DFT results

Crystal & Space group & System & Method & Remark & Result & lab value \\
\hline
orthorhombic Ag$_{5}$CuSn$_{2}$ & Pmm2 & +3% uniaxial strain along [100], other dimensions held & r²SCAN & - & mean nearest-neighbor separation 2.903 Å; minimum first-shell distance around Cu 2.919 Å; longest Cu–X distance (X = first-shell neighbor) 3.018 Å & - \\
cubic sodium disulfide (NaS) & Pm-3m & at 6 GPa & PET-OMat-S (machine-learned potential) & - & enthalpy relative to the P63/mmc phase 302.7 meV/atom & - \\
rock-salt titanium carbide & - & - & GGA-PBE & without LO-TO splitting & maximum zone-center phonon frequency (no LO-TO splitting) 512 cm^-1 & - \\
ZrPtS$_{2}$Se$_{2}$ & - & 2D sheet, +1.5% biaxial strain in its plane & GFN1-xTB (tight binding) & doubtful: this method may have relaxed the cell to another structure than the given one & calculated E$_{g}$^dir 0.730 eV & - \\
InGa4AlN6 & P3m1 & -1% uniaxial strain along [0001] & GGA-PBEsol & - & average strain perpendicular to the loading direction 0.223 % & - \\
Hf4TiC5 & Immm & -1.6% biaxial strain in the (100) plane & MACE-MPA-0 (machine-learned potential) & - & strain-induced change in total energy 11.86 meV/atom; average in-plane stress (σ$_{xx}$ + σ$_{yy}$)/2 (tensile > 0) -9.943 GPa & - \\
cubic ErYGaCd & F-43m & - & PET-OMat-S (machine-learned potential) & - & longitudinal sound speed in the polycrystalline material 3.642 km/s; v$_{t}$ (polycrystal) 1.966 km/s; Debye characteristic temperature from elastic data 226.0 K & - \\
tetragonal PdPb$_{2}$ & I4/mcm & - & GGA-PBE & doubtful: it includes the strain energy of another functional's geometry & formation energy from the elements -0.19 eV per atom & - \\
tetragonal MnFeNi$_{4}$Pd$_{2}$ & P-4m2 & - & GGA-PBE & - & formation energy from the elements -0.09 eV per atom & - \\
L10 PdFe & - & - & r²SCAN & - & net magnetic moment μ 1.75 Bohr magnetons per atom & PdFe (disordered fcc, Fm-3m): saturation moment per atom = 1.5 μB (298 K, atomically disordered) \\
Cs2SiF6 & Fm-3m & at 5 GPa & CHGNet 0.3.0 (machine-learned potential) & - & average volume per atom 17.0 Å³/atom & Cs2SiF6 (Fm-3m) at ambient pressure: volume = 19.52 Å³/atom (diffraction) \\
orthorhombic Si$_{3}$GeSn$_{2}$ & Imm2 & -1.6% uniaxial strain along [001] & r²SCAN & - & D(E) averaged from about 0.2 eV below to about 0.2 eV above E$_{F}$ 0.038 states/eV per atom & - \\
tetragonal CoRuSi$_{2}$ & P4mm & at 9 GPa & GGA-PBE & - & D(E) averaged from about 0.2 eV below to about 0.2 eV above E$_{F}$ 0.586 states/eV per atom; avg. Fermi velocity v$_{F}$ 2.823 10⁵ m/s & - \\
trigonal RuAl$_{2}$ & P-3m1 & - & GGA-PBE & - & formation energy from the elements -0.29 eV per atom & - \\
orthorhombic Ga$_{2}$AlB$_{3}$N$_{6}$ & Amm2 & at 3 GPa & PET-MAD-S 1.6+D3(BJ) (machine-learned potential) & - & average volume per atom 10.8 Å³/atom & - \\
cubic GeCO$_{4}$ & F-43m & - & PBE+U & - & longitudinal sound speed in the polycrystalline material 8.037 km/s; v$_{t}$ (polycrystal) 2.446 km/s; Debye characteristic temperature from elastic data 332.3 K & - \\
orthorhombic Sc$_{2}$GaN$_{3}$ & Immm & on the lattice of Sc2InN3 & r²SCAN & - & calculated E$_{g}$^dir 2.004 eV & - \\
orthorhombic Fe$_{2}$PtNi & Pmmm & - & MACE-MPA-0 (machine-learned potential) & - & average volume per atom 12.9 Å³/atom & - \\
ZnSiO3 & C2/m & - & HSE06@PBE & - & calculated E$_{g}$^dir 4.517 eV & - \\
hexagonal silicon carbide (SiC) & P6$_{3}$/mmc & -1% uniaxial strain along [11-20] & CHGNet 0.3.0 (machine-learned potential) & - & strain-induced change in total energy 1.133 meV/atom; uniaxial normal stress (compression negative) -4.743 GPa & - \\
monoclinic Hf$_{2}$Zr$_{3}$MoN$_{6}$ & Cm & -2.25% biaxial strain in the (100) plane & GGA-PBE & - & D(E) averaged from about 0.4 eV below to about 0.4 eV above E$_{F}$ 0.355 states/eV per atom; strain-induced change in total energy 18.59 meV/atom; average in-plane stress (σ$_{xx}$ + σ$_{yy}$)/2 (tensile > 0) -11.65 GPa & - \\
trigonal Pt$_{4}$AlTlP$_{3}$I$_{3}$ & P3m1 & -3% uniaxial strain along [0001] & GGA-PBEsol & - & average strain perpendicular to the loading direction 0.870 % & - \\
hexagonal molybdenum mononitride (MoN) & P6$_{3}$/mmc & - & PET-MAD-S 1.6 (machine-learned potential) & - & formation energy from the elements -0.51 eV per atom & MoN (phase not stated): formation enthalpy = -17 kcal/mol \\
tetragonal NaAs & P4/mmm & - & revPBE & - & average volume per atom 21.8 Å³/atom & - \\